DFT-r2SCAN run on BaBAsO5 in P3121 finished: V/N = 13.8 Å³ per atom; vs expt.: BaBAsO5 (P31): volume = 13.54 Å³/atom (diffraction)
DFT-r2SCAN run on SrAgP in P63/mmc finished: V/N = 23.3 Å³ per atom; vs expt.: volume = 23.09 Å³/atom (diffraction)
r2SCAN+rVV10 run on InAuSe2 in P-1 finished: V/N = 26.8 Å³ per atom
DFT-r2SCAN run on M-type LuTaO4 in C2/c finished: V/N = 11.8 Å³ per atom; vs expt.: LuTaO4 (P2/c): volume = 11.92 Å³/atom (diffraction)